According to DFT (PBE), Mn4GeP8 (I41/a) has a cell length a of 11.18 Å and a lattice parameter c of 6.592 Å.

According to DFT (r2SCAN), In2Ga3As5 (Imm2) (-0.8% biaxial strain in the (001) plane) has a cell length a of 4.093 Å, a b-axis length of 20.47 Å, a lattice parameter c of 5.902 Å, a mass density of 5.464 g/cm^3, a mean nearest-neighbour (NN) spacing of 2.486 Å and a shortest Ga–X distance (X in the first shell) of 2.452 Å.

At the DFT (PBE) level, ZrMoN2 (R-3m) shows a cell length a of 3.198 Å, a lattice parameter c of 15.04 Å, a mass density of 8.049 g/cm^3 and a mean nearest-neighbour (NN) spacing of 2.228 Å.

According to DFT (PBEsol), lonsdaleite (C) (P63/mmc) (+2% biaxial strain in the (0001) plane) has a cell length a of 2.548 Å, a lattice parameter c of 4.158 Å, a mass density of 3.413 g/cm^3, a mean nearest-neighbour (NN) spacing of 1.558 Å, a shortest C–X distance (X in the first shell) of 1.558 Å and a maximum distance from C to its first-shell neighbors of 1.560 Å. Measurements on unstrained C (P63/mmc) find a = 2.518, c = 4.178 Å (polycrystal, XRD). Measurements on unstrained C (hexagonal diamond, P63/mmc) find a density of 3.51 g/cm³ (theoretical density).

At the DFT (PBEsol) level, PdNi3Si4 (Amm2) shows a cell length a of 3.294 Å, a b-axis length of 6.117 Å, a lattice parameter c of 9.534 Å, a mass density of 6.826 g/cm^3 and a mean nearest-neighbour (NN) spacing of 2.345 Å.

At the DFT (PBE) level, gamma-CuI (F-43m) (-1% biaxial strain in the (111) plane) shows a cell length a of 6.085 Å, a mass density of 5.617 g/cm^3, a mean nearest-neighbour (NN) spacing of 2.634 Å, a shortest I–X distance (X in the first shell) of 2.634 Å, a maximum distance from I to its first-shell neighbors of 2.638 Å and an out-of-plane strain ε⊥ for the (111) orientation of 0.765 %. Measurements on unstrained CuI (marshite, F-43m) find a density of 5.62 g/cm³ (298 K). Measurements on unstrained CuI (zincblende, F-43m) find a = 6.054 Å.

According to DFT (PBEsol), K2LaYTe4 (C2/m) has a cell length a of 16.40 Å, a b-axis length of 4.534 Å, a lattice parameter c of 7.847 Å, a mass density of 4.709 g/cm^3, a mean nearest-neighbour (NN) spacing of 3.194 Å and a lattice angle β of the conventional cell of 99.18 degrees.

According to DFT (PBE), ordered Cd0.5Zn0.5Te (P3m1) has a cell length a of 4.510 Å, a lattice parameter c of 7.457 Å, a mass density of 5.475 g/cm^3 and a mean nearest-neighbour (NN) spacing of 2.729 Å.

According to DFT (r2SCAN), halite (sodium chloride) has a cell length a of 5.586 Å, a mass density of 2.227 g/cm^3 and a mean nearest-neighbour (NN) spacing of 2.793 Å. As measured, it has a = 5.64 Å (cubic) and a density of 2.17 g/cm³ (rock salt).

At the DFT (PBEsol) level, niccolite (nickel arsenide) (under 10 GPa pressure) shows a cell length a of 3.533 Å, a lattice parameter c of 4.858 Å, a mass density of 8.453 g/cm^3, a mean nearest-neighbour (NN) spacing of 2.374 Å, a shortest Ni–X distance (X in the first shell) of 2.374 Å and a maximum distance from Ni to its first-shell neighbors of 2.429 Å. As measured, NiAs (NiAs type, P63/mmc) at ambient pressure has a = 3.619, c = 5.035 Å. As measured, NiAs (niccolite, P63/mmc) at ambient pressure has a density of 7.57 g/cm³ (273 K).

According to DFT (PBE), MgZn2O3 (Cm) has a cell length a of 11.94 Å, a b-axis length of 3.299 Å, a lattice parameter c of 7.752 Å, a mass density of 4.562 g/cm^3, a mean nearest-neighbour (NN) spacing of 1.992 Å and a lattice angle β of the conventional cell of 104.4 degrees.

At the DFT (PBEsol) level, cubic perovskite SrVO3 (non-spin-polarized) shows a cell length a of 3.812 Å, a mass density of 5.593 g/cm^3 and a mean nearest-neighbour (NN) spacing of 2.064 Å. Experiment gives SrVO3 (cubic perovskite, Pm-3m) a = 3.84 Å.

At the PBE+D3(BJ) level, AuGaCl4 (C2/m) (under 0.5 GPa pressure) shows a cell length a of 11.49 Å, a b-axis length of 3.541 Å, a lattice parameter c of 6.892 Å, a mass density of 4.974 g/cm^3, a mean nearest-neighbour (NN) spacing of 2.437 Å and a shortest Cl–X distance (X in the first shell) of 2.348 Å.

At the DFT (PBEsol) level, BTO (Amm2) ((010) biaxial strain, ε = +1%) shows a cell length a of 4.002 Å, a b-axis length of 5.660 Å, a lattice parameter c of 5.762 Å, a mass density of 5.934 g/cm^3, a mean nearest-neighbour (NN) spacing of 2.074 Å and a shortest O–X distance (X in the first shell) of 1.858 Å. In the lab, BaTiO3 (Amm2) shows a = 3.99, b = 5.669, c = 5.682 Å (diffraction, on the paper's own axes). In the lab, unstrained BaTiO3 (phase not stated) shows a density of 6.02 g/cm³ (with 0.45 wt% Fe2O3).

At the DFT-LDA level, strontium selenide (Fm-3m) shows a cell length a of 6.135 Å, a mass density of 4.793 g/cm^3, a mean nearest-neighbour (NN) spacing of 3.067 Å, a shortest Sr–X distance (X in the first shell) of 3.067 Å and a maximum distance from Sr to its first-shell neighbors of 3.067 Å. When SrSe (Fm-3m) is measured, a = 6.226 Å (B1) and the density is 4.544 g/cm³.

At the DFT (PBEsol) level, Al4P2AsSb (Pmm2) (-1% biaxial strain in the (010) plane) shows a cell length a of 3.985 Å, a b-axis length of 8.115 Å, a lattice parameter c of 5.625 Å, a mass density of 3.347 g/cm^3, a mean nearest-neighbour (NN) spacing of 2.422 Å and a shortest Al–X distance (X in the first shell) of 2.389 Å.

At the DFT (PBE) level, Ni2H (R-3m) (uniaxial [0001] strain of -1%) shows a cell length a of 2.570 Å, a lattice parameter c of 12.44 Å, a mass density of 8.292 g/cm^3, a mean nearest-neighbour (NN) spacing of 1.828 Å, a shortest H–X distance (X in the first shell) of 1.828 Å and a maximum distance from H to its first-shell neighbors of 1.828 Å.

At the DFT (PBEsol) level, AgAuSn (I4/mmm) (+1.5% uniaxial strain along [110]) shows a cell length a of 4.131 Å, a lattice parameter c of 13.95 Å, a mass density of 11.81 g/cm^3, a mean nearest-neighbour (NN) spacing of 2.765 Å, a shortest Ag–X distance (X in the first shell) of 2.847 Å and a maximum distance from Ag to its first-shell neighbors of 3.087 Å.

At the DFT (PBEsol) level, ordered In0.5Al1.5O3 (R3) shows a cell length a of 4.963 Å, a lattice parameter c of 13.32 Å, a mass density of 5.117 g/cm^3 and a mean nearest-neighbour (NN) spacing of 1.898 Å.

At the DFT (PBEsol) level, MoNbTi2O8 (C2/m) (at 2 GPa) shows a cell length a of 9.417 Å, a b-axis length of 5.826 Å, a lattice parameter c of 4.710 Å, a mass density of 5.305 g/cm^3, a mean nearest-neighbour (NN) spacing of 1.963 Å and a shortest Mo–X distance (X in the first shell) of 1.978 Å.

According to DFT (PBEsol), ordered W0.5Mo0.5Ge0.5Si1.5 (Pm) ((001) biaxial strain, ε = -1%) has a cell length a of 6.389 Å, a b-axis length of 3.192 Å, a lattice parameter c of 7.946 Å, a mass density of 8.949 g/cm^3, a mean nearest-neighbour (NN) spacing of 2.588 Å and a shortest W–X distance (X in the first shell) of 2.577 Å.

According to DFT (PBEsol), ordered W0.5Mo0.5 (R-3m) (under 12 GPa pressure) has a cell length a of 2.924 Å, a lattice parameter c of 12.37 Å, a mass density of 15.21 g/cm^3, a mean nearest-neighbour (NN) spacing of 2.665 Å, a shortest W–X distance (X in the first shell) of 2.665 Å and a maximum distance from W to its first-shell neighbors of 2.924 Å.

At the DFT (PBEsol) level, In2Cu (Fm-3m) (under 20 GPa pressure) shows a cell length a of 5.896 Å, a mass density of 9.499 g/cm^3, a mean nearest-neighbour (NN) spacing of 2.553 Å and a mean distance between the indium site and the 4 closest atoms of 2.553 Å.

At the DFT (PBE) level, InGaAl2O6 (R3) (+2.4% biaxial strain in the (0001) plane) shows a cell length a of 5.174 Å, a lattice parameter c of 13.52 Å, a mass density of 5.315 g/cm^3, a mean nearest-neighbour (NN) spacing of 1.959 Å, a shortest Al–X distance (X in the first shell) of 1.910 Å and a maximum distance from Al to its first-shell neighbors of 2.042 Å.